Crystal  Space group  System  Theory  Volume per atom [Å^3/atom]  experiment
In$_{2}$Ga$_{3}$Al$_{3}$N$_{8}$  Pm  -1.5% equibiaxial strain in (001)  PET-OMAD-S (machine-learned potential)  11.8  -
Sr2ZnN2  I4/mmm  +2% biaxial strain in the (100) plane  LDA  18.4  unstrained Sr2ZnN2 (I4/mmm): volume = 19.24 Å³/atom (diffraction)
InGa$_{2}$Al$_{3}$P$_{6}$  Cm  -  SevenNet-l3i5 (machine-learned potential)  21.6  -
KLaZr$_{2}$Se$_{6}$  P4/mmm  -  PET-OMat-S (machine-learned potential)  28.7  -